hexagonal In3Ag3Cd2 (space group P-6m2, hexagonal) | PET-MAD-S 1.6 (machine-learned potential) | G_Hill 15.41 GPa | Hill Young's modulus E_H 42.59 GPa | elastic modulus C11 74.22 GPa | elastic modulus C12 54.11 GPa | elastic modulus C13 47.26 GPa | elastic modulus C33 99.63 GPa
hcp copper | EAM (force field) | G_Hill 42.55 GPa | Hill Young's modulus E_H 115.1 GPa | Poisson's ratio (Hill) 0.352 | polycrystalline longitudinal sound velocity 4.587 km/s | v_t (polycrystal) 2.191 km/s | Debye temperature (elastic) 321.3 K [experiment: Cu (Fm-3m): shear modulus = 48 GPa (polycrystal, 293 K), Poisson's ratio = 0.34 (polycrystal, 295 K), transverse speed of sound = 2325 m/s (293 K); Cu (fcc, Fm-3m): Young's modulus = 123 GPa, longitudinal speed of sound = 4.76 km/s; Cu (phase not stated): Debye temperature = 315 K (14 to 773 K, calorimetric, mean value fitted over temperature range)]
cubic Ge (germanium) (space group Ia-3, cubic) | PET-OMAD-S (machine-learned potential) | G_Hill 30.14 GPa | Hill Young's modulus E_H 77.50 GPa | ΔE relative to the 2H diamond structure 101.1 meV/atom | Poisson's ratio (Hill) 0.286 | Vickers hardness H_V from an empirical formula 4.551 GPa | polycrystalline longitudinal sound velocity 4.169 km/s [experiment: Ge (Fd-3m): microindentation hardness = 7.644 GPa, longitudinal speed of sound = 5400 m/s (low frequency); Ge (cubic, Fd-3m): Young's modulus = 130.3 GPa (298 K); Ge (diamond cubic, Fd-3m): Poisson's ratio = 0.278 (125 to 375 K); Ge (diamond, Fd-3m): shear modulus = 56.6 GPa (isotropic polycrystal average)]
trigonal ordered InP0.5As0.5 (space group P3m1, trigonal) | GFN1-xTB (tight binding) | G_Hill 19.69 GPa | Hill Young's modulus E_H 53.27 GPa | elastic modulus C11 88.47 GPa | elastic modulus C12 48.53 GPa | elastic modulus C13 40.45 GPa | elastic modulus C33 109.1 GPa
NbN (space group Fm-3m) | PET-OMAD-S (machine-learned potential) | G_Hill 168.0 GPa | Hill Young's modulus E_H 434.6 GPa | elastic modulus C11 688.1 GPa | elastic modulus C12 181.5 GPa | elastic modulus C44 126.9 GPa | Poisson's ratio (Hill) 0.293 [experiment: shear modulus = 165 GPa (Voigt average of elastic constants measured by neutron scattering), Young's modulus = 400 GPa (sound velocity), C11 = 608 GPa (295 K, neutron scattering), C12 = 134 GPa (295 K, neutron scattering), C44 = 117 GPa (295 K, neutron scattering), Poisson's ratio = 0.26 (sound velocity)]
Pt3Au (space group Pm-3m), on the lattice of Fe3Au | PET-OMat-S (machine-learned potential) | G_Hill 109.7 GPa | Hill Young's modulus E_H 308.5 GPa | elastic modulus C11 614.5 GPa | elastic modulus C12 514.8 GPa | elastic modulus C44 184.6 GPa | Poisson's ratio (Hill) 0.406
hexagonal LiBr (lithium bromide) (space group P63/mmc, hexagonal) | PET-OMAD-S+D3(BJ) (machine-learned potential) | G_Hill 20.80 GPa | Hill Young's modulus E_H 50.98 GPa | energy difference ΔE vs. the rock salt (B1) structure 7.01 meV/atom | Poisson's ratio (Hill) 0.226 | polycrystalline longitudinal sound velocity 3.891 km/s | v_t (polycrystal) 2.316 km/s [experiment: LiBr (Fm-3m): transverse speed of sound = 2.072 km/s (isotropic speed); LiBr (NaCl structure, Fm-3m): Young's modulus = 37.67 GPa (polycrystal, 298 K, Voigt-Reuss-Hill average of single-crystal constants, from single-crystal elastic constants), Poisson's ratio = 0.255 (polycrystal, 298 K, Voigt-Reuss-Hill average of single-crystal constants, from single-crystal elastic constants), longitudinal speed of sound = 3.622 km/s (polycrystal, derived from elastic constants and density, VRH average); LiBr (rock salt, Fm-3m): shear modulus = 14.7 GPa (300 K, Hill average of single-crystal elastic constants, ultrasonic pulse)]
trigonal InBSb2 (space group P3m1, trigonal) | PET-OMat-S (machine-learned potential) | G_Hill 16.20 GPa | Hill Young's modulus E_H 43.69 GPa | elastic modulus C11 60.71 GPa | elastic modulus C12 28.12 GPa | elastic modulus C13 50.82 GPa | elastic modulus C33 93.54 GPa
triclinic ordered Hf0.75Zr0.25O2 (space group P-1, triclinic) | SevenNet-l3i5 (machine-learned potential) | G_Hill 40.78 GPa | Hill Young's modulus E_H 113.3 GPa | highest zone-center phonon frequency of the computed cell 697.1 cm-1 | ΔE vs. Pmm2 order -0.595 meV/atom | Poisson's ratio (Hill) 0.389 | polycrystalline longitudinal sound velocity 4.943 km/s
cubic NiFeW6 (space group Pm-3, cubic) | SevenNet-l3i5 (machine-learned potential) | G_Hill 87.36 GPa | Hill Young's modulus E_H 232.6 GPa | elastic modulus C11 436.0 GPa | elastic modulus C12 126.1 GPa | elastic modulus C44 58.35 GPa | Poisson's ratio (Hill) 0.331
ST12 carbon | PBEsol | G_Hill 500.6 GPa | Hill Young's modulus E_H 1073 GPa | total-energy difference E − E_R-3 67.24 meV/atom | Poisson's ratio (Hill) 0.072 | Vickers hardness H_V from an empirical formula 75.58 GPa [experiment: C (Fd-3m): shear modulus = 534 GPa; C (diamond, Fd-3m): Young's modulus = 1100 GPa, Poisson's ratio = 0.07 (indenter), Knoop hardness = 7000 kgf/mm² (298 K)]
orthorhombic Co2Fe4Mn (space group Fmm2, orthorhombic) | MACE-MPA-0 (machine-learned potential) | G_Hill 82.92 GPa | Hill Young's modulus E_H 214.8 GPa
Sr3CoIrO6 (space group R-3c) | CHGNet 0.3.0 (machine-learned potential) | G_Hill 29.97 GPa | Hill Young's modulus E_H 80.88 GPa | elastic modulus C11 130.2 GPa | elastic modulus C12 71.40 GPa | elastic modulus C13 64.03 GPa | elastic modulus C33 146.7 GPa
ZrTi7N8 (space group C2/m) | PET-OMat-S (machine-learned potential) | G_Hill 146.4 GPa | Hill Young's modulus E_H 371.0 GPa
monoclinic Co3Fe4Mn (space group Pm, monoclinic) | PET-OMat-S (machine-learned potential) | G_Hill 84.95 GPa | Hill Young's modulus E_H 216.2 GPa | Poisson's ratio (Hill) 0.273 | polycrystalline longitudinal sound velocity 5.748 km/s | v_t (polycrystal) 3.213 km/s | Debye temperature (elastic) 472.1 K
trigonal ordered Mg0.5Zn0.5O (space group P3m1, trigonal) | PET-MAD-S 1.6 (machine-learned potential) | G_Hill 45.06 GPa | Hill Young's modulus E_H 121.3 GPa | total-energy difference E − E_Pmm2 -20.01 meV/atom
tetragonal Cd2HgSeTe2 (space group I-4m2, tetragonal) | WC | G_Hill 13.06 GPa | Hill Young's modulus E_H 36.07 GPa | elastic modulus C11 72.68 GPa | elastic modulus C12 32.59 GPa | elastic modulus C13 46.05 GPa | elastic modulus C33 60.54 GPa
orthorhombic MgTiO3 (magnesium titanate) (space group Imma, orthorhombic) | CHGNet 0.3.0 (machine-learned potential) | G_Hill 87.71 GPa | Hill Young's modulus E_H 226.9 GPa | Poisson's ratio (Hill) 0.294 | polycrystalline longitudinal sound velocity 8.857 km/s | v_t (polycrystal) 4.787 km/s | Debye temperature (elastic) 728.1 K [experiment: MgTiO3 (R-3): Debye temperature = 687 K (from elastic constants, from the density and sound velocities measured by Liebermann); MgTiO3 (ilmenite structure, R-3): longitudinal speed of sound = 8.38 km/s (polycrystal), transverse speed of sound = 4.49 km/s (polycrystal)]
hexagonal Hf2N2S (space group P63/mmc, hexagonal) | PET-OMAD-S (machine-learned potential) | G_Hill 75.96 GPa | Hill Young's modulus E_H 199.1 GPa | elastic modulus C11 295.1 GPa | elastic modulus C12 164.9 GPa | elastic modulus C13 99.56 GPa | elastic modulus C33 270.2 GPa
orthorhombic Cd3S2Se (space group Imm2, orthorhombic) | PBEsol | G_Hill 16.85 GPa | Hill Young's modulus E_H 46.09 GPa | Poisson's ratio (Hill) 0.368 | polycrystalline longitudinal sound velocity 3.953 km/s | v_t (polycrystal) 1.808 km/s
trigonal MgSiN2 (magnesium silicon nitride) (space group P3m1, trigonal) | PET-MAD-S 1.6 (machine-learned potential) | G_Hill 97.67 GPa | Hill Young's modulus E_H 242.3 GPa | elastic modulus C11 305.8 GPa | elastic modulus C12 99.24 GPa | elastic modulus C13 55.38 GPa | elastic modulus C33 369.0 GPa [experiment: MgSiN2 (Pna21): shear modulus = 113 GPa (powder), Young's modulus = 281 GPa (powder)]
hexagonal CuInS2 (copper indium sulfide) (space group P63/mmc, hexagonal) | SevenNet-0 (machine-learned potential) | G_Hill 13.03 GPa | Hill Young's modulus E_H 36.20 GPa | elastic modulus C11 62.68 GPa | elastic modulus C12 30.89 GPa | elastic modulus C13 42.46 GPa | elastic modulus C33 200.6 GPa
trigonal Zn3Hg3TeS2Se3 (space group P31m, trigonal) | Stillinger-Weber (force field) | G_Hill 26.34 GPa | Hill Young's modulus E_H 69.79 GPa | elastic modulus C11 103.7 GPa | elastic modulus C12 50.07 GPa | elastic modulus C13 45.44 GPa | elastic modulus C33 108.9 GPa
orthorhombic Al6VY (space group Cmcm, orthorhombic), Amm2 ordering, 100% unlike pairs | PET-OMAD-S (machine-learned potential) | G_Hill 62.00 GPa | Hill Young's modulus E_H 151.2 GPa | highest zone-center phonon frequency of the computed cell 369.4 cm-1 | ΔE vs. I4mm order 68.34 meV/atom | Poisson's ratio (Hill) 0.220 | polycrystalline longitudinal sound velocity 6.776 km/s
tetragonal ordered ZnSe0.5Te0.5 (space group P-4m2, tetragonal) | PET-OMat-S (machine-learned potential) | G_Hill 23.24 GPa | Hill Young's modulus E_H 59.96 GPa | elastic modulus C11 86.38 GPa | elastic modulus C12 19.50 GPa | elastic modulus C13 37.45 GPa | elastic modulus C33 66.21 GPa
monoclinic MgSiO3 (magnesium metasilicate) (space group C2/m, monoclinic) | MACE-MPA-0 (machine-learned potential) | G_Hill 57.28 GPa | Hill Young's modulus E_H 154.5 GPa | Poisson's ratio (Hill) 0.348 | polycrystalline longitudinal sound velocity 8.345 km/s | v_t (polycrystal) 4.026 km/s | Debye temperature (elastic) 637.6 K [experiment: MgSiO3 (Pnma): shear modulus = 177 GPa (Brillouin scattering); MgSiO3 (enstatite, Pbca): Debye temperature = 731 K (from elastic constants, from room-temperature mean sound velocity); MgSiO3 (orthorhombic): Poisson's ratio = 0.216 (single crystal, 298 K, Hill average from single-crystal elastic constants, Brillouin scattering); MgSiO3 (perovskite, Pnma): longitudinal speed of sound = 11.04 km/s (298 K, Brillouin scattering), transverse speed of sound = 6.53 km/s (298 K); MgSiO3 (phase not stated): Young's modulus = 90 GPa (ceramic)]
rhombohedral ordered In0.8Ga0.2As0.4Sb0.6 (space group R3m, rhombohedral) | PET-OMAD-S (machine-learned potential) | G_Hill 21.59 GPa | Hill Young's modulus E_H 55.93 GPa | elastic modulus C11 78.24 GPa | elastic modulus C12 30.26 GPa | elastic modulus C13 26.66 GPa | elastic modulus C33 85.91 GPa
hexagonal BP (boron phosphide) (space group P63/mmc, hexagonal) | LDA (remark: doubtful) | G_Hill 51.47 GPa | Hill Young's modulus E_H 125.7 GPa | elastic modulus C11 428.0 GPa | elastic modulus C12 115.8 GPa | elastic modulus C13 0.70 GPa | elastic modulus C33 28.65 GPa [experiment: BP (F-43m): shear modulus = 157 GPa (polycrystal, derived from nanoindentation modulus and X-ray bulk modulus), Young's modulus = 324 GPa]
NiSi2 (space group Fm-3m) | PET-OMAD-S (machine-learned potential) | G_Hill 49.16 GPa | Hill Young's modulus E_H 133.4 GPa | elastic modulus C11 215.5 GPa | elastic modulus C12 125.3 GPa | elastic modulus C44 52.08 GPa
tetragonal HfLaN2 (space group P4/mmm, tetragonal) | PET-OMat-S (machine-learned potential) | G_Hill 101.6 GPa | Hill Young's modulus E_H 255.5 GPa | elastic modulus C11 282.8 GPa | elastic modulus C12 138.8 GPa | elastic modulus C13 94.45 GPa | elastic modulus C33 358.2 GPa
rutile SnO2 (space group P42/mnm) | PBE | G_Hill 84.36 GPa | Hill Young's modulus E_H 217.7 GPa | elastic modulus C11 210.8 GPa | elastic modulus C12 142.1 GPa | elastic modulus C13 128.5 GPa [experiment: shear modulus = 101.8 GPa (rutile), Young's modulus = 236 GPa (298 K), C11 = 261.7 GPa (cassiterite (rutile structure), 298 K), C12 = 177 GPa (single crystal, ultrasonic pulse superposition), C13 = 155.5 GPa (single crystal)]
monoclinic Pt3PdGe2Si2 (space group Pm, monoclinic) | SevenNet-l3i5 (machine-learned potential) | G_Hill 27.82 GPa | Hill Young's modulus E_H 78.32 GPa